Simulation summary

At the PBEsol level, BaSrZr2O6 (space group P4/mmm) (-0.75% biaxial strain in the (001) plane) shows a lattice parameter a of 4.126 angstrom, a c of 8.344 angstrom, a theoretical density of 5.883 g/cm³, a mean nearest-neighbor separation of 2.236 angstrom, a min. Sr–1NN distance of 2.894 angstrom and a maximum first-shell bond length around strontium of 2.918 angstrom.
According to PBEsol, tetragonal HfZrNbN3 (space group No. 107) (under biaxial strain of +3% in the (001) plane) has a lattice parameter a of 3.257 angstrom, a c of 13.34 angstrom, a theoretical density of 9.498 g/cm³, a mean nearest-neighbor separation of 2.198 angstrom, a min. Zr–1NN distance of 2.179 angstrom and a (001) out-of-plane strain of -1.033 %.
According to PBE, hexagonal WN (space group No. 187) has a lattice parameter a of 2.871 angstrom, a c of 2.907 angstrom, a theoretical density of 15.83 g/cm³, a mean nearest-neighbor separation of 2.205 angstrom, a min. W–1NN distance of 2.205 angstrom and a maximum first-shell bond length around tungsten of 2.205 angstrom. In the lab, it shows a = 2.893, c = 2.826 Å (simple hexagonal, 298 K) and a density of 15940 kg/m³ (hexagonal).
According to PBE, orthorhombic Ba2CaMnP3 (space group No. 64) has a lattice parameter a of 18.96 angstrom, a unit-cell parameter b of 6.532 angstrom and a c of 12.56 angstrom.
According to LDA, monoclinic Mo3Ag (space group No. 10) has a lattice parameter a of 5.286 angstrom, a unit-cell parameter b of 4.364 angstrom, a c of 5.468 angstrom, a theoretical density of 10.76 g/cm³, a mean nearest-neighbor separation of 2.595 angstrom and a conventional-cell β of 104.6 °.
At the PBE level, orthorhombic Zr2TiVC4 (space group No. 47) shows a lattice parameter a of 3.193 angstrom, a unit-cell parameter b of 4.479 angstrom, a c of 6.393 angstrom, a theoretical density of 5.981 g/cm³, a mean nearest-neighbor separation of 2.235 angstrom and a min. C–1NN distance of 2.228 angstrom.
At the PBE level, W2Ni3Si Laves phase shows a lattice parameter a of 4.746 angstrom and a c of 7.539 angstrom.
At the PBE+D3(BJ) level, trigonal Sn3SiSe8 (space group No. 164) (under biaxial strain of -2.25% in the (0001) plane) shows a lattice parameter a of 3.658 angstrom, a c of 24.52 angstrom, a theoretical density of 5.936 g/cm³, a mean nearest-neighbor separation of 2.642 angstrom, a min. Se–1NN distance of 2.531 angstrom and a maximum first-shell bond length around selenium of 2.680 angstrom.
At the PBE level, Li2TaNbS6 (space group R3) shows a lattice parameter a of 6.323 angstrom, a c of 16.91 angstrom, a theoretical density of 4.085 g/cm³ and a mean nearest-neighbor separation of 2.376 angstrom.
At the PBE level, hexagonal WMoCo6 (space group No. 187) (+1% strain applied along the [11-20] axis) shows a lattice parameter a of 5.103 angstrom, a c of 4.079 angstrom, a theoretical density of 11.36 g/cm³, a mean nearest-neighbor separation of 2.497 angstrom, a min. Co–1NN distance of 2.476 angstrom and a maximum first-shell bond length around cobalt of 2.659 angstrom.
According to PBE, Lu3Mn6Sb2 (space group Im-3m) has a lattice parameter a of 9.319 angstrom.
At the r2SCAN level, YAu2Tl (space group Fm-3m) (at 1 GPa) shows a lattice parameter a of 7.017 angstrom, a theoretical density of 13.21 g/cm³, a mean nearest-neighbor separation of 3.038 angstrom, a min. Tl–1NN distance of 3.038 angstrom, a maximum first-shell bond length around thallium of 3.038 angstrom and a ΔV/V of -1.158 %.
According to PBE, In2GaAlS6 (space group P-6m2) (at 3 GPa) has a lattice parameter a of 3.948 angstrom, a c of 15.31 angstrom, a theoretical density of 4.168 g/cm³, a mean nearest-neighbor separation of 2.429 angstrom, a min. Ga–1NN distance of 2.279 angstrom and a maximum first-shell bond length around gallium of 2.503 angstrom.
At the rev-vdW-DF2 level, rhombohedral Ge2Sb4Se3Te5 (space group No. 160) shows a lattice parameter a of 4.195 angstrom, a c of 77.59 angstrom, a theoretical density of 6.351 g/cm³ and a mean nearest-neighbor separation of 2.930 angstrom.
At the r2SCAN+D3(BJ) level, α-BeCl2 (space group No. 72) shows a lattice parameter a of 5.178 angstrom, a unit-cell parameter b of 9.737 angstrom, a c of 5.203 angstrom, a theoretical density of 2.023 g/cm³, a mean nearest-neighbor separation of 2.025 angstrom and a min. Be–1NN distance of 2.025 angstrom. As measured, it has a = 5.285, b = 9.807, c = 5.227 Å (diffraction, on the paper's own axes) and a density of 1.9 g/cm³ (orthorhombic).
According to r2SCAN, tetragonal KLaSn2O6 (space group No. 123) (under biaxial strain of +0.8% in the (001) plane) has a lattice parameter a of 4.087 angstrom, a c of 8.128 angstrom, a theoretical density of 6.255 g/cm³, a mean nearest-neighbor separation of 2.192 angstrom, a min. Sn–1NN distance of 2.002 angstrom and a maximum first-shell bond length around tin of 2.063 angstrom.
At the PBEsol level, Li4Sb3Br3 (space group Cm) shows a lattice parameter a of 6.628 angstrom, a unit-cell parameter b of 7.004 angstrom, a c of 12.28 angstrom, a theoretical density of 3.776 g/cm³, a mean nearest-neighbor separation of 2.612 angstrom and a conventional-cell β of 102.5 °.
According to r2SCAN, rhombohedral Nb2WMo2 (space group No. 166) (under biaxial strain of -1% in the (0001) plane) has a lattice parameter a of 4.495 angstrom, a c of 14.10 angstrom, a theoretical density of 11.34 g/cm³, a mean nearest-neighbor separation of 2.744 angstrom, a min. Mo–1NN distance of 2.732 angstrom and a maximum first-shell bond length around molybdenum of 2.837 angstrom.
At the PBEsol level, monoclinic Sn2Ge3SiN8 (space group No. 8) (+1.2% strain applied along the [001] axis) shows a lattice parameter a of 10.29 angstrom, a unit-cell parameter b of 5.947 angstrom, a c of 6.074 angstrom, a theoretical density of 6.520 g/cm³, a mean nearest-neighbor separation of 1.949 angstrom and a min. N–1NN distance of 1.900 angstrom.
According to PBE+D3(BJ), hexagonal InNbS4 (space group No. 187) has a lattice parameter a of 3.400 angstrom, a c of 12.01 angstrom, a theoretical density of 4.639 g/cm³, a mean nearest-neighbor separation of 2.544 angstrom, a min. Nb–1NN distance of 2.489 angstrom and a maximum first-shell bond length around niobium of 2.489 angstrom.
According to PBE+U, orthorhombic LiMnCO4 (space group No. 62) has a lattice parameter a of 9.488 angstrom, a unit-cell parameter b of 3.711 angstrom and a c of 9.483 angstrom.
According to PBEsol, monoclinic In2Ga3AlP6 (space group No. 8) (-3% strain applied along the [010] axis) has a lattice parameter a of 14.75 angstrom, a unit-cell parameter b of 3.816 angstrom, a c of 9.495 angstrom, a theoretical density of 4.202 g/cm³, a mean nearest-neighbor separation of 2.376 angstrom and a min. In–1NN distance of 2.495 angstrom.
According to PBE, tetragonal Ba2HfTaO6 (space group No. 123) (-3.6% strain applied along the [001] axis) has a lattice parameter a of 4.201 angstrom, a c of 8.046 angstrom, a theoretical density of 8.538 g/cm³, a mean nearest-neighbor separation of 2.218 angstrom, a min. Ta–1NN distance of 1.975 angstrom and a maximum first-shell bond length around tantalum of 2.100 angstrom.
At the PBE level, trigonal CoCuIn3 (space group No. 156) (under biaxial strain of -1% in the (11-20) plane) shows a lattice parameter a of 4.462 angstrom, a c of 5.339 angstrom, a theoretical density of 8.343 g/cm³, a mean nearest-neighbor separation of 2.638 angstrom, a min. In–1NN distance of 2.629 angstrom and a maximum first-shell bond length around indium of 3.360 angstrom.